Q: What does revM06 give for C6H6N2O4S in Cc?
A: The calculated smallest direct gap is 5.733 eV.

Task: estimate the HSE06@PBE result for BaAl2ZrO6 in P21/c (+2.4% biaxial strain in the (001) plane, other dimensions held).
Answer: calculated smallest direct gap 5.644 eV

Task: estimate the GW (G0W0 from r2SCAN) result for cubic Na3VTe4 in I-43m, No. 217.
Answer: calculated smallest direct gap 1.111 eV

Task: estimate the HSE06+D3 result for triclinic C10H6O2 in P-1, No. 2 (at a pressure of 0.5 GPa).
Answer: calculated smallest direct gap 3.767 eV

Q: What does HSE06 give for trigonal CdZn5SSe5 in P3m1, No. 156 (-2.4% strain along [11-20], no Poisson relaxation)?
A: The calculated smallest direct gap is 2.295 eV.

Q: What does r2SCANh give for triclinic C4H9NO2S in P-1, No. 2?
A: The calculated smallest direct gap is 5.672 eV.

Q: What does LDA give for rhombohedral SbN9 in R-3, No. 148?
A: The calculated smallest direct gap is 2.888 eV.

Task: estimate the AM05 result for MgAg2HfSe4 in I-4.
Answer: calculated smallest direct gap 2.199 eV

Task: estimate the mBJ result for tetragonal LiBa4TaNb2O12 in I4/mmm, No. 139.
Answer: calculated smallest direct gap 3.465 eV

Q: What does r2SCAN give for tetragonal PbCdSeTe in P-4m2, No. 115?
A: The calculated smallest direct gap is 1.147 eV.

Task: estimate the DD-PBE0 result for monoclinic YLuC3N6 in Cm, No. 8 (using the YScC3N6 cell parameters).
Answer: calculated smallest direct gap 4.296 eV and median energy of the optical transitions 8.913 eV

Task: estimate the revM06 result for Zr3TiO8 in I-42m (+1.6% biaxial strain in the (001) plane).
Answer: calculated smallest direct gap 7.259 eV

Task: estimate the HSE06 result for Ge3Si in P21/m.
Answer: calculated smallest direct gap 0.576 eV

Task: estimate the PBEsol result for moganite (silica) (+3% strain along [100], no Poisson relaxation).
Answer: calculated smallest direct gap 5.778 eV
In experiments on unstrained SiO2 (P42/mnm), the optical gap is 8.75 eV (single crystal, 290 K, optical absorption threshold).

Task: estimate the HSE06 result for trigonal NaRhS2 in P-3m1, No. 164.
Answer: calculated smallest direct gap 2.316 eV, hole mass (harmonic mean over directions) 1.541 m_e, shear modulus (Hill average) 40.98 GPa, Young's modulus (Hill average) 104.2 GPa, elastic constant C11 165.7 GPa and elastic constant C12 56.25 GPa

Task: estimate the HSE12 result for orthorhombic ordered PbSe0.5Te0.5 in Pmn2_1, No. 31.
Answer: calculated smallest direct gap 1.052 eV
When PbSe0.5Te0.5 (alloy, Fm-3m) is measured, the band gap is 0.3 eV (300 K, optical gap).

Task: estimate the HISS result for C7H8N4Te in P21 (-1% biaxial strain in the (010) plane).
Answer: calculated smallest direct gap 2.673 eV

Task: estimate the HSE06@PBE result for CaPbSn2O6 in Pmm2 (at 12 GPa).
Answer: calculated smallest direct gap 5.090 eV

Q: What does mTASK give for C6H8B2O4 in P-1?
A: The calculated smallest direct gap is 4.483 eV.

Q: What does r2SCAN+D3(BJ) give for Mg2PbZnTe4 in Pm?
A: The calculated smallest direct gap is 1.804 eV.

Task: estimate the M06-SX result for trigonal MgHg5Te6 in P3m1, No. 156 (uniaxially strained by +0.5% along [11-20]).
Answer: calculated smallest direct gap 0.395 eV

Task: estimate the PBE0-1/3 result for Ba2ZrS2Te2 in I4/mmm.
Answer: calculated smallest direct gap 1.705 eV

Q: What does GW (G0W0 from HSE06) give for Ba2GeSe2S2 in P21/m (on the lattice of Ba2SiSe2S2)?
A: The calculated smallest direct gap is 3.504 eV.

Task: estimate the RS-DDH result for AlB4N5 in I-4m2 (-1.5% biaxial strain in the (100) plane).
Answer: calculated smallest direct gap 5.557 eV